Calculations on PbZnTiS4 (No. 160) with PBE+D3(BJ) yield a ρ of 4.780 g/cm3, an average nearest-neighbour interatomic distance of 2.443 Å, a lattice constant a of 3.619 Å, a lattice constant c of 41.21 Å and a ⟨d⟩ from the Ti site to its 6 NNs of 2.478 Å.
Calculations on matlockite-type BaFI (P4/nmm) (-0.75% uniaxial strain along [110]) with GGA-PBEsol yield a mean atomic volume of 28 Å^3/atom. When unstrained BaFI (P4/nmm) is measured, the volume is 28.74 Å³/atom (diffraction).
With MEAM (force field), we obtain for Ti (Im-3m) a mean atomic volume of 17 Å^3/atom. Experimentally, Ti (Im-3m) has a volume of 17.68 Å³/atom (298 K, diffraction).
Calculations on WZrS2Te2 (No. 187) (on the lattice of WMoS2Te2) with rVV10 yield a mean density of states in a window of roughly ±0.2 eV centred on EF of 0.621 states/eV per atom, a C11 of 83.05 GPa, a C12 of 83.59 GPa, a C13 of 37.57 GPa, a C33 of 112.8 GPa and a C44 of 26.34 GPa.
With LAK, we obtain for ScTaCl8 (P2) a calculated Eg (direct) of 2.532 eV.
Calculations on Fe4Co3Pd (Cmmm) with MACE-MPA-0 (machine-learned potential) (remark: without LO-TO splitting) yield a top zone-centre optical mode of 261 cm^-1.
Calculations on NiTa2 (No. 225) with SevenNet-l3i5 (machine-learned potential) yield a mean atomic volume of 17 Å^3/atom. Measurements on NiTa2 (I4/mcm) find a volume of 15.55 Å³/atom (diffraction).
Calculations on SiSn (No. 51) (+0.75% biaxial strain in the (001) plane) with GFN1-xTB (tight binding) yield a mean atomic volume of 27 Å^3/atom.
With GGA-PBEsol, we obtain for Cu5NiSn2 (Pmm2) (+1.2% uniaxial strain along [001]) (remark: doubtful) a strain energy per atom of 0.499 meV per atom.
Calculations on MgGeN2 (P21/c) with GGA-PBE yield a heat of formation of -0.5 eV per atom.
Calculations on MoSSe (No. 186) (+1.6% uniaxial strain along [1-100], other dimensions held) with DFT-LDA yield a wavenumber of the lowest-lying optical phonon at the Brillouin zone centre (negative if imaginary) of 30.01 cm^-1.
With r²SCAN, we obtain for InGa2Al2N5 (No. 160) (-2.4% biaxial strain in the (11-20) plane) a lattice constant a of 3.165 Å, a lattice constant c of 38.78 Å, a ρ of 5.493 g/cm3, an average nearest-neighbour interatomic distance of 1.903 Å, a smallest first-neighbour distance of aluminum of 1.828 Å and a maximum distance from Al to its first-shell neighbors of 1.941 Å.
With GGA-PBEsol, we obtain for double perovskite Ba2CaWO6 (No. 225) (+1.6% biaxial strain in the (001) plane) a ρ of 6.535 g/cm3, an average nearest-neighbour interatomic distance of 2.174 Å, a smallest first-neighbour distance of calcium of 2.241 Å, a maximum distance from Ca to its first-shell neighbors of 2.317 Å and an εzz (z normal to the (001) plane) of -0.766 %.
With PET-OMat-S (machine-learned potential), we obtain for FeIrNi2 (No. 164) a mean atomic volume of 12 Å^3/atom.
Calculations on LaYAl2O6 (No. 155) (-2% uniaxial strain along [0001]) with r²SCAN yield a mean atomic volume of 10 Å^3/atom.
With GGA-PBE, we obtain for CdSiN2 (No. 160) (on the lattice of ZnSiN2) an average nearest-neighbour interatomic distance of 1.771 Å and a ⟨d⟩ from the Cd site to its 4 NNs of 2.071 Å.